When Hf2SSe3 (space group P-3m1) is calculated with SOGGA11, the theoretical smallest direct gap is 0.856 eV. Measurements on Hf2SSe3 (alloy, P-3m1) find a band gap of 1.35 eV (300 K, optical absorption edge).
We ran rev-vdW-DF2 on Cs2AuAs (space group Cmcm) (pressure: 8 GPa) and found that its theoretical smallest direct gap is 0.513 eV.